lanthanum scandium lutetium oxide LaSc2LuO6 (P3m1) by r2SCAN → atomic volume 12.8 Å3/atom
silver titanium fluoride Ag3TiF7 (R3m), -1% strain applied along the [11-20] axis by r2SCAN+rVV10 → atomic volume 12.9 Å3/atom
hafnium tantalum oxide HfTa2O7 (Pa-3) by PET-OMAD-S+D3(BJ) (machine-learned potential) → atomic volume 19.1 Å3/atom
Mg2Al3GaO8 (Cm) by r2SCAN → atomic volume 8.7 Å3/atom
intermetallic PdAu2Sn4 (R-3m) by HSE06 → atomic volume 23.0 Å3/atom
intermetallic CaMgAu2Ga (F222) by PET-OMat-S (machine-learned potential) → atomic volume 21.8 Å3/atom
intermetallic Zr8Pt2AgAu (I4/mmm) by SOGGA → atomic volume 19.9 Å3/atom
Au3Li (Fmmm) by PET-OMat-S (machine-learned potential) → atomic volume 16.9 Å3/atom; vs measured: Au3Li (Pm-3m): volume = 15.68 Å³/atom (diffraction)
ZrTiSe2S2 (P2/m) by r2SCAN+rVV10 → atomic volume 22.5 Å3/atom
barium calcium oxide BaCa2O3 (Immm) by HSE06 → atomic volume 16.9 Å3/atom
vanadium germanide V5Ge (Cmmm) by mBEEF → atomic volume 13.2 Å3/atom
magnesium osmium ruthenium oxide Mg2OsRuO8 (P2) by HSE03 → atomic volume 10.8 Å3/atom
MnP-type NiSi (Pnma), +1% biaxial strain in the (100) plane by PBEsol → atomic volume 11.9 Å3/atom; vs measured: unstrained NiSi (Pnma): volume = 12.15 Å³/atom (diffraction)
NaCl-type RbH by LDA → atomic volume 24.3 Å3/atom; vs measured: volume = 27.35 Å³/atom (298 K, diffraction)
intermetallic Nb4VZn (Amm2) by PBEsol → atomic volume 16.1 Å3/atom
intermetallic YAuAgAl (F-43m) by WC → atomic volume 19.2 Å3/atom